Crystal & Space group & Case & experiment & Theory & Result \\
\hline
rhodium copper germanide (Rh$_2$CuGe) & Fm$\bar{3}$m & - & - & r2SCAN & electronic DOS in a window of about ±0.2 eV centered on the Fermi energy 0.367 states/eV per atom; mean Fermi velocity ⟨v$_F$⟩ 5.422 10⁵ m/s \\
WOBr$_3$ & C2/m & -1% uniaxial strain along [100] & - & OFR2 & electronic DOS in a window of about ±0.2 eV centered on the Fermi energy 0.927 states/eV per atom \\
ZnZr & P4/nmm & - & - & SCAN+rVV10 & electronic DOS in a window of about ±0.2 eV centered on the Fermi energy 0.655 states/eV per atom; mean Fermi velocity ⟨v$_F$⟩ 3.881 10⁵ m/s \\
intermetallic Nb$_2$Zn & I4/mmm & - & - & MS-PBEl & electronic DOS in a window of about ±0.2 eV centered on the Fermi energy 0.841 states/eV per atom; mean Fermi velocity ⟨v$_F$⟩ 2.931 10⁵ m/s \\
ScInC & R-3m & on the lattice of ScInO & - & HISS & electronic DOS in a window of about ±0.2 eV centered on the Fermi energy 0.386 states/eV per atom \\
ordered PdIn$_{0.5}$Al$_{0.5}$ & Fm$\bar{3}$m & - & - & SCAN & electronic DOS in a window of about ±0.2 eV centered on the Fermi energy 0.301 states/eV per atom; mean Fermi velocity ⟨v$_F$⟩ 11.27 10⁵ m/s \\
Ba2Zn2SiSn & P-6m2 & - & - & PBEsol & electronic DOS in a window of about ±0.2 eV centered on the Fermi energy 0.329 states/eV per atom; Voigt–Reuss–Hill shear modulus 27.88 GPa; Young's modulus (Voigt–Reuss–Hill average) 69.14 GPa; C11 89.77 GPa; C12 29.85 GPa; C13 26.02 GPa \\
intermetallic NbTiMo$_4$ & Cmm2 & - & - & optB88-vdW & electronic DOS in a window of about ±0.2 eV centered on the Fermi energy 0.846 states/eV per atom \\
yttrium zirconium nitride (Y$_2$ZrN$_3$) & I4/mmm & - & - & BEEF-vdW & electronic DOS in a window of about ±0.2 eV centered on the Fermi energy 0.195 states/eV per atom \\
Ta$_2$CO & P3m1 & - & - & HSE03 & electronic DOS in a window of about ±0.2 eV centered on the Fermi energy 0.120 states/eV per atom \\
intermetallic MnCuAl$_2$ & P4/mmm & - & - & r2SCAN & electronic DOS in a window of about ±0.2 eV centered on the Fermi energy 0.360 states/eV per atom; mean Fermi velocity ⟨v$_F$⟩ 6.339 10⁵ m/s; spin polarisation near the Fermi level -26.66 %; largest atomic spin magnetic moment 3.118 μ_B \\
intermetallic MnPd$_2$In & Fm$\bar{3}$m & at 10 GPa & MnPd2In (Fm-3m) at ambient pressure: ordered moment 4.3 μB (powder, for Mn, neutron diffraction) & rMS-RPBEl & electronic DOS in a window of about ±0.2 eV centered on the Fermi energy 0.421 states/eV per atom; mean Fermi velocity ⟨v$_F$⟩ 7.973 10⁵ m/s; spin polarisation near the Fermi level -18.36 %; largest atomic spin magnetic moment 4.051 μ_B \\